Computed values

ordered Si₀.₅Ge₀.₅ [Pmm2], biaxial ε_∥ = +3%, (001) plane by DFT-LDA -> volume per atom 21.6 A^3/atom
cotunnite-type BaH₂, +2.4% strain along [100], no Poisson relaxation by DFT (PBEsol) (remark: without LO-TO splitting) -> ω_max(Γ) 955 cm^-1
MgCd₂Se₃ [P3m1], +4.5% strain along [1-100], no Poisson relaxation by DFT (PBE) -> hole effective mass m_h* harmonically averaged over directions 0.247 mₑ, applied uniaxial stress (σ > 0 for tension) 3.202 GPa
TiHfPb₂O₆ [Fm-3m] by MACE-MPA-0 (machine-learned potential) -> volume per atom 13.4 A^3/atom
VAlKO₄ [Cm] by PBE+U -> volume per atom 16.8 A^3/atom
Mn₂EuP₂ [P-3m1] by WC -> calculated band gap 0.00 eV [measured: Mn2EuP2 (trigonal CaAl2Si2-type, P-3m1): band gap = 0.68 eV (single crystal, 300 K, FTIR transmission)]
MoWV₂Nb₂ [C2/m] by SevenNet-0 (machine-learned potential) -> volume per atom 16.3 A^3/atom
In3PAs2 [C222] by PBEsol+D3(BJ) (remark: doubtful: it includes the strain energy of another functional's geometry) -> ΔH_f -0.13 eV per atom
ScN [P6₃/mmc] by optB88-vdW -> electron effective mass 0.37 mₑ
Pb5S2Se2Te [I-4m2] by DFT (PBE) -> volume per atom 41.2 A^3/atom
InTe, sheet, +1% uniaxial strain in its plane, at right angles to a shortest lattice vector by HSE06@PBE -> calculated band gap 1.85 eV
body-centered cubic Al by DFT (PBEsol) -> volume per atom 16.6 A^3/atom [measured: Al (Fm-3m): volume = 16.60 Å³/atom (diffraction)]
MnFeNi6 [P4/mmm] by SevenNet-l3i5 (machine-learned potential) -> G_H 77.85 GPa, isotropic Young's modulus in the Voigt–Reuss–Hill (VRH) scheme 203.7 GPa, elastic stiffness coefficient c11 312.4 GPa, elastic stiffness coefficient c12 79.26 GPa, elastic stiffness coefficient c13 145.5 GPa, elastic stiffness coefficient c33 228.9 GPa
MgSnO₂, sheet by HSEsol -> calculated minimum direct band gap 4.028 eV
cubic TiBaO₃ by DFT (PBEsol) -> cell parameter a 3.982 Å, theoretical density 6.133 g/cm3, mean nearest-neighbour distance 2.156 Å, minimum first-shell coordination distance d_min of Ba 2.816 Å, longest Ba bond length in the first coordination shell 2.816 Å [measured: a = 4.012 Å (cubic perovskite, above 200 C), density = 6 g/cm³ (cubic perovskite)]
Pt₃Ta₃Ge₂Si [P-6] by MACE-MPA-0 (machine-learned potential) -> compression modulus 224 GPa
HfSi₂GeO₈ [P-1] by MACE-MPA-0 (machine-learned potential) -> compression modulus 240 GPa
Pb₃GeSe₄ [Pm-3m] by PET-MAD-S 1.6 (machine-learned potential) -> polycrystalline longitudinal sound velocity 3.349 km s⁻¹, speed of sound (shear waves, polycrystal) 1.829 km s⁻¹, Debye temperature derived from elastic moduli 199.8 K
FeCdMg₂O₄ [P4/mmm], P = 10 GPa by DFT (PBEsol) -> DOS near E_F (about ±0.2 eV) 0.371 states/eV per atom, electron spin polarization in an energy window around E_F -69.78 %, maximum atom-resolved spin moment 2.713 μ_B
beta-Sn3N4 [P63/m], +1% uniaxial strain along [0001] by CHGNet 0.3.0 (machine-learned potential) -> volume per atom 17.4 A^3/atom
ordered Sn₀.₁Si₀.₉ [I-4], at the lattice parameters of GeSi₉ by r2SCAN meta-GGA -> lowest Γ-point phonon frequency excluding acoustic modes (imaginary reported as negative) 130.1 cm^-1
SnPbBr₆ [R3] by PBE+D3 -> elastic stiffness coefficient c13 7.93 GPa, elastic stiffness coefficient c33 21.23 GPa, elastic stiffness coefficient c44 7.34 GPa, ν_VRH 0.313
InGaS2 [P-6m2] by PBE+D3(BJ) -> calculated band gap 1.04 eV
CuCoTa [Cmcm], applied [001]–[010] shear of +3% by EAM (force field) -> strain energy 1.830 meV atom⁻¹, σ_shear 1.471 GPa